Simulation summary

Within r2SCAN+rVV10, ZnBa2Si2O7 (C2/c) is found to have a ΔEf of -3.04 eV/atom.
The (11-20) facet of Cu2SrGeS4 (P3_221) was studied in r²SCAN (remark: may be polar), where its specific surface energy equals 0.63 J/m^2.
The (211) surface of rock-salt MnTe (Fm-3m) was studied in r²SCAN (remark: perhaps lowered by a distortion), where its specific surface energy equals 0.39 J/m^2.
HgAg2GeTe2S2 (C2) was studied in HSE, where its calculated band gap Eg equals 0.86 eV.
Ba3Fe2O6 (R-3c) was studied in r2SCAN+U, where its calculated Eg^dir equals 3.15 eV.
Within HSE, WZn3N4 (Pmm2) is found to have a calculated band gap Eg of 1.77 eV. Experimentally, WZn3N4 (Pmn21) has a band gap of 4.0 eV (powder, diffuse reflectance).
Within r2SCAN+rVV10, PtB26N27 (P1) is found to have a ΔEf of -1.25 eV/atom.
ordered InSe0.75S0.25 (P6_3mc) was studied in HSE, where its calculated Eg^dir equals 1.28 eV and its bandgap calculated with spin–orbit coupling (SOC) equals 1.25 eV.
Within r²SCAN, the (110) facet of Sr2KSi4O10F (P-1) is found to have an E_vac − E_VBM of 4.85 eV.
Y2SiTe (Cmcm) was studied in HSE, where its calculated band gap Eg equals 0.00 eV.
Within r2SCAN+rVV10, AlWGe (P3_212) is found to have a ρ_calc of 10.60 g/cc, an energy relative to competing phases of 0 meV atom⁻¹, an E_coh of 5.49 eV/atom and an electronic density of states at the Fermi level N(EF) of 0.58 per eV per atom.
Within the study of a defect in HSE06 (with r2SCAN's lattice and size correction), V on In's site in InSbSe3 (Pnma) is found to have a HSE06 donor charge transition level below the conduction band minimum of 1.62 eV, a defect acceptor ionization energy EA − EV calculated with HSE06 of 1.18 eV and a deepest defect level from the nearest band edge (HSE06) of 0.55 eV.
Within r2SCAN+rVV10, AsTeSe (C2/m) is found to have a ρ_calc of 5.52 g/cc, an energy relative to competing phases of 38 meV atom⁻¹ and an E_coh of 2.80 eV/atom.
Within HSE06+D3, Ag2Al2Te3Se (C2) is found to have a net spin moment of 0.00 μB/atom.
Within r2SCAN+U, Ruddlesden-Popper Sr3Cr2O7 (I4/mmm) (remark: the magnetic order is undecided) is found to have a largest atomic magnetic moment of 1.65 μB and a magnetization of 0.00 T.
Within r²SCAN, V24Ti8BC7 (Pm) (spin polarization neglected) is found to have an atomic volume of 12.1 Å³ per atom.